At the r2SCAN level, K2Ba3Ta2Re2O13 [Cmcm] shows a maximum local moment m_max of 1.30 μ_B, a μ0M of 0.00 T and an energy gain of the FM state over the most stable alternative spin configuration of -158 meV per magnetic atom.
At the r2SCAN level, Ba3FeWN5 [C2/m] shows a maximum local moment m_max of 3.31 μ_B, a μ0M of 0.00 T and an energy gain of the FM state over the most stable alternative spin configuration of -53.2 meV per magnetic atom.
According to r2SCAN, HfCo3 [Cmcm] (remark: the magnetic order is undecided) has a maximum local moment m_max of 1.51 μ_B, a μ0M of 0.73 T, an absolute spin polarisation at the Fermi level of 61 % and an energy gain of the FM state over the most stable alternative spin configuration of 2.7 meV per magnetic atom. Measurements on HfCo3 (C15, Fd-3m) find a saturation moment per atom of 0.09 μB.
According to r2SCAN, Fe2Pd3CuAl6 [P4/mmm] has a maximum local moment m_max of 1.42 μ_B, a μ0M of 0.00 T, an absolute spin polarisation at the Fermi level of 0.00 % and an energy gain of the FM state over the most stable alternative spin configuration of -105 meV per magnetic atom.
At the r2SCAN+U level, Fe2O3 [C2/m] shows a maximum local moment m_max of 4.06 μ_B, a μ0M of 0.00 T and an energy gain of the FM state over the most stable alternative spin configuration of -214 meV per magnetic atom. Experimentally, Fe2O3 (α, corundum, R-3c) has an ordered moment of 5 μB (for Fe, approximate, neutron diffraction). Experimentally, Fe2O3 (γ, Fd-3m) has a saturation magnetisation of 0.5 T (powder, acicular recording particles, rounded value).
At the r2SCAN+rVV10 level, La2FeRhTe6 [C2/m] shows a maximum local moment m_max of 3.26 μ_B, a μ0M of 0.00 T, an absolute spin polarisation at the Fermi level of 0.00 % and an energy gain of the FM state over the most stable alternative spin configuration of -90 meV per magnetic atom.
At the r2SCAN+U level, BiW2O7 [P2/c] (remark: the magnetic order is undecided) shows a maximum local moment m_max of 0.28 μ_B, a μ0M of 0.09 T, an absolute spin polarisation at the Fermi level of 100 % and an energy gain of the FM state over the most stable alternative spin configuration of 2 meV per magnetic atom.
According to r2SCAN+U, KV2O5 [P4/n] has a maximum local moment m_max of 0.65 μ_B, a μ0M of 0.00 T and an energy gain of the FM state over the most stable alternative spin configuration of -2.8 meV per magnetic atom.
At the r2SCAN+U+rVV10 level, FePdSbO5 [P-1] (remark: the magnetic order is undecided) shows a maximum local moment m_max of 4.02 μ_B, a μ0M of 0.00 T, an absolute spin polarisation at the Fermi level of 0.00 % and an energy gain of the FM state over the most stable alternative spin configuration of -58.3 meV per magnetic atom.
According to r2SCAN+U, Ni2FeSbO6 [R3] has a maximum local moment m_max of 3.92 μ_B, a μ0M of 0.11 T and an energy gain of the FM state over the most stable alternative spin configuration of -61 meV per magnetic atom.
According to r2SCAN, FeIn2Si [P4/nmm] has a maximum local moment m_max of 1.92 μ_B, a μ0M of 0.00 T, an absolute spin polarisation at the Fermi level of 0.00 % and an energy gain of the FM state over the most stable alternative spin configuration of -98 meV per magnetic atom.
According to r2SCAN+rVV10, MnCuZnP2 [Cm] has a maximum local moment m_max of 3.81 μ_B, a μ0M of 0.00 T, an absolute spin polarisation at the Fermi level of 0.00 % and an energy gain of the FM state over the most stable alternative spin configuration of -52 meV per magnetic atom.
According to r2SCAN, layered double perovskite BaLaCo2O6 has a maximum local moment m_max of 1.98 μ_B, a μ0M of 0.48 T, an absolute spin polarisation at the Fermi level of 43 % and an energy gain of the FM state over the most stable alternative spin configuration of 81 meV per magnetic atom. Experimentally, it has a saturation moment per atom of 0.3 μB (5 K, SQUID magnetometry).
According to r2SCAN, Fe32AsSe8S23 [Cmm2] has a maximum local moment m_max of 3.03 μ_B, a μ0M of 0.00 T and an absolute spin polarisation at the Fermi level of 0.00 %.
At the r2SCAN+U+rVV10 level, Bi2NiHfO6 [R-3m] shows a maximum local moment m_max of 1.71 μ_B, a μ0M of 0.00 T and an energy gain of the FM state over the most stable alternative spin configuration of -6 meV per magnetic atom.
At the r2SCAN level, AgF2 [Immm] shows a maximum local moment m_max of 0.53 μ_B, a μ0M of 0.00 T and an energy gain of the FM state over the most stable alternative spin configuration of -26 meV per magnetic atom. Experiment gives AgF2 (Pbca) an ordered moment of 0.7 μB (powder, for Ag, neutron diffraction).
According to r2SCAN, MoFe3Au3ZnSn [P4mm] (remark: the magnetic order is undecided) has a maximum local moment m_max of 3.16 μ_B, a μ0M of 0.55 T, an absolute spin polarisation at the Fermi level of 6 % and an energy gain of the FM state over the most stable alternative spin configuration of 0.0 meV per magnetic atom.
According to r2SCAN, W4MnSi2 [Cmme] (remark: the magnetic order is undecided) has a maximum local moment m_max of 1.92 μ_B, a μ0M of 0.00 T, an absolute spin polarisation at the Fermi level of 0.00 % and an energy gain of the FM state over the most stable alternative spin configuration of -1 meV per magnetic atom.
According to r2SCAN, Y5C [P-3m1] (remark: the magnetic order is undecided) has a maximum local moment m_max of 0.42 μ_B, a μ0M of 0.15 T, an absolute spin polarisation at the Fermi level of 6 % and an energy gain of the FM state over the most stable alternative spin configuration of 1 meV per magnetic atom.
At the r2SCAN+U level, AcTiO3 [Pnma] shows a maximum local moment m_max of 0.66 μ_B, a μ0M of 0.00 T and an energy gain of the FM state over the most stable alternative spin configuration of -4 meV per magnetic atom.
At the r2SCAN level, Cu2PtRuO5 [P1] shows a maximum local moment m_max of 1.08 μ_B, a μ0M of 0.03 T and an absolute spin polarisation at the Fermi level of 25 %.
At the r2SCAN+rVV10 level, CrSiTeO7 [P1] shows a maximum local moment m_max of 2.28 μ_B, a μ0M of 0.00 T and an energy gain of the FM state over the most stable alternative spin configuration of -167 meV per magnetic atom.
At the r2SCAN level, Zr2Mn3Si [P6_3/mmc] (remark: the magnetic order is undecided) shows a maximum local moment m_max of 3.25 μ_B, a μ0M of 0.00 T, an absolute spin polarisation at the Fermi level of 0.00 % and an energy gain of the FM state over the most stable alternative spin configuration of -46.2 meV per magnetic atom.
At the r2SCAN+U level, V2MoO4 [Imma] shows a maximum local moment m_max of 2.14 μ_B, a μ0M of 0.29 T and an energy gain of the FM state over the most stable alternative spin configuration of -154.5 meV per magnetic atom.
At the r2SCAN+rVV10 level, NbRuS4 [R-3m] (remark: the magnetic order is undecided) shows a maximum local moment m_max of 1.19 μ_B, a μ0M of 0.00 T, an absolute spin polarisation at the Fermi level of 0.00 % and an energy gain of the FM state over the most stable alternative spin configuration of -1 meV per magnetic atom.
At the r2SCAN+U level, Cu3Be2O5 [Pmmm] shows a maximum local moment m_max of 0.65 μ_B, a μ0M of 0.00 T and an energy gain of the FM state over the most stable alternative spin configuration of -16 meV per magnetic atom.
According to r2SCANh, Ge2ReO6 [P-31m] has a maximum local moment m_max of 1.53 μ_B, a μ0M of 0.00 T and an energy gain of the FM state over the most stable alternative spin configuration of -24 meV per magnetic atom.
According to r2SCAN, BaLa3Mn4O12 [I4/mmm] has a maximum local moment m_max of 3.17 μ_B, a μ0M of 0.74 T, an absolute spin polarisation at the Fermi level of 100 % and an energy gain of the FM state over the most stable alternative spin configuration of 89 meV per magnetic atom.
At the r2SCAN level, Sr2MoOS3 [P1] (remark: the magnetic order is undecided) shows a maximum local moment m_max of 0.38 μ_B, a μ0M of 0.01 T, an absolute spin polarisation at the Fermi level of 53 % and an energy gain of the FM state over the most stable alternative spin configuration of 0.0 meV per magnetic atom.
According to r2SCAN, Mn2CoSi3 [Pnma] has a maximum local moment m_max of 2.63 μ_B, a μ0M of 0.00 T, an absolute spin polarisation at the Fermi level of 0.00 % and an energy gain of the FM state over the most stable alternative spin configuration of -18 meV per magnetic atom.
At the r2SCAN+rVV10 level, Cr4SeS5 [C2] shows a maximum local moment m_max of 2.79 μ_B, a μ0M of 0.80 T and an energy gain of the FM state over the most stable alternative spin configuration of 20 meV per magnetic atom.
At the r2SCAN level, Mn3Al2Si [C2/m] shows a maximum local moment m_max of 3.05 μ_B, a μ0M of 0.00 T, an absolute spin polarisation at the Fermi level of 0.00 % and an energy gain of the FM state over the most stable alternative spin configuration of -44 meV per magnetic atom.